Simulation summary

DFT-PBE predicts that Ga7P4As2Sb (Cm) (remark: doubtful: it includes the strain energy of another functional's geometry) has a formation energy of -0.32 eV per atom.
WC predicts that TlI (Fm-3m) has a volume of 40.2 Å³ per atom. Experiment gives TlI (Pm-3m) a volume of 36.99 Å³/atom (diffraction).
DFT-PBE predicts that HgSiN2 (P3m1) (-1.2% biaxial strain in the (11-20) plane) has a strain normal to the (11-20) plane of 1.181 %.
DFT (LDA) predicts that Sn$_5$MgO$_6$ (No. 99) ((001) in-plane biaxial strain of +2.25%, no out-of-plane cell relaxation) has a calculated band gap of 0.86 eV.
SevenNet-l3i5 (machine-learned potential) gives Ga4AlSbAs4 (I-4m2) a lowest optical phonon at the zone centre (negative if imaginary) of 50.83 cm⁻¹.
PET-OMAD-S (machine-learned potential) predicts that SnPbSi (No. 8) has a lowest optical phonon at the zone centre (negative if imaginary) of 31.84 cm⁻¹.
vdW-DF2 gives CsTlCl3 (Fm-3m) a hole mass (harmonic mean over directions) of 0.708 m_e.
PET-MAD-S 1.6 (machine-learned potential) gives SnSi9 (R3m) a bulk modulus of 80 GPa.
DFT-r2SCAN predicts that InGa$_5$SbAs$_5$ (No. 156) has a formation energy of -0.38 eV per atom.
SevenNet-0 (machine-learned potential) predicts that Co$_3$In$_2$S$_2$ (No. 166) has a volume of 16.0 Å³ per atom. As measured, it has a volume of 15.93 Å³/atom (diffraction).
DFT-PBEsol predicts that MgNi$_3$O$_4$ (No. 166) (at 6 gigapascals) has a change in volume of -2.672 %.
DFT-PBEsol predicts that Cu$_2$FI (No. 156) has a calculated band gap of 0.00 eV.
HSE03 predicts that CaTaSbO$_6$ (No. 216) has a calculated smallest direct gap of 4.637 eV.
DFT-PBE gives a sheet of Bi2Se2Te (-0.75% biaxial strain in its plane) a calculated band gap of 1.13 eV.
DFT-PBE gives MgZnO$_2$ (No. 156) a shear modulus (Hill average) of 44.48 GPa, a Young's modulus (Hill average) of 118.9 GPa and an energy relative to the Pmn21 structure of 0.26 meV/atom.
DFT-r2SCAN predicts that PbZrO$_3$ (lead zirconate) (No. 38) (+1% uniaxial strain parallel to [010]) has a hole mass (harmonic mean over directions) of 0.608 m_e, an energy relative to the unstrained cell of 0.797 meV/atom and a uniaxial stress, positive in tension of 1.890 GPa.